Calculated properties

As measured, Ag2GeS3 (Cmc21) has a formation enthalpy of -198 kJ/mol (298 K, EMF). DFT (r2SCAN) predicts that Ag2GeS3 [Cmc21] (remark: doubtful: it includes the strain energy of another functional's geometry) has a formation enthalpy of -0.29 eV per atom.
DFT (PBEsol) gives ordered Hf₀.₅Zr₀.₅Au₂ [C2/m] an average volume per atom of 18.2 A^3/atom.
SevenNet-0 (machine-learned potential) gives PdCo₃ [Imm2] (remark: without LO-TO splitting) a top zone-centre optical mode of 257 cm^-1.
r2SCAN+rVV10 predicts that HfZr2TiN4 [P4/mmm] has a DOS within ~0.4 eV of E_F of 0.371 states/eV per atom.
As measured, AlN (P63mc) has a volume of 10.43 Å³/atom (diffraction). PET-OMat-S (machine-learned potential) predicts that 3C-aluminum nitride has an average volume per atom of 10.7 A^3/atom.
DFT (r2SCAN) predicts that ordered PtGe₀.₃₇₅Si₀.₆₂₅ [Pm] has an a-axis length of 5.695 Å, a lattice parameter b of 7.251 Å and a unit-cell parameter c of 6.050 Å.
DFT (PBEsol) gives Ge₂TiSiN₄O₂ [P1] a Hill shear modulus of 52.43 GPa, a modulus of elasticity (Hill average) of 131.6 GPa and a ν (Hill average) of 0.255.
DFT (PBE) gives Si substituting for Al (next to 5 Al and 6 Cu) in eta2-AlCu [C2/m] (1 in 15) an a-axis length of 12.11 Å, a lattice parameter b of 4.100 Å, a unit-cell parameter c of 6.917 Å, a mean distance between the dopant and its 11 nearest neighbours of 2.718 Å and a change in cell volume per atom of -0.286 %.